Within PET-OMat-S (machine-learned potential), Fe5Hf (F-43m) (P = 7.5 GPa) is found to have a minimum optical phonon frequency ω_min at the Γ point (imaginary modes negative) of 163.2 cm⁻¹. GeHfO4 (C2221) was studied in r2SCAN, where its volume per atom equals 25 Å3/atom. In experiments on GeHfO4 (I41/a), the volume is 10.34 Å³/atom (diffraction). Within PBEsol, ZnCdCs2F6 (Fm-3m) is found to have a minimum optical phonon frequency ω_min at the Γ point (imaginary modes negative) of 79.41 cm⁻¹. Within CHGNet 0.3.0 (machine-learned potential), CrB-type yttrium monosilicide (Cmcm) (uniaxial [010] strain of -3%) is found to have a volume per atom of 22 Å3/atom. Within rMS-RPBEl, PbGeTe4 (I422) is found to have a calculated electronic band gap of 0.0 eV. α-cristobalite silica (P41212) (uniaxial [001] strain of +1%) was studied in r2SCAN, where its minimum optical phonon frequency ω_min at the Γ point (imaginary modes negative) equals 43.13 cm⁻¹. PbAg5 (R32) was studied in SevenNet-0 (machine-learned potential), where its single-crystal elastic constant C44 equals 13.98 GPa, its isotropic Poisson ratio (VRH) equals 0.409, its longitudinal wave speed c_L in a polycrystal equals 2.911 km s⁻¹, its polycrystalline shear wave velocity equals 1.143 km s⁻¹ and its Debye temperature from elastic constants equals 142.5 K. Within EAM (force field), Al4Cu (R-3m) is found to have a volume per atom of 16 Å3/atom. AuMgBa (P4/nmm) was studied in PBEsol (remark: without LO-TO splitting), where its highest phonon wavenumber at q = 0 (without LO–TO splitting) equals 247 cm⁻¹. Within r2SCAN+D3(BJ)-ATM, SrLaAsS (R3m) (remark: doubtful) is found to have a ⟨ε_∞⟩ of 7.623 and a long-wavelength refractive index n_∞ averaged over polarisation directions of 2.761. InLuY2Mg2 (P-3m1) (biaxial ε_∥ = -0.75%, (0001) plane) was studied in r2SCAN+SOC, where its volume per atom equals 26 Å3/atom. Within HSE06, Ni2ZrSc (Fm-3m) (remark: doubtful: it includes the strain energy of another functional's geometry) is found to have a formation enthalpy of -0.4 eV per atom.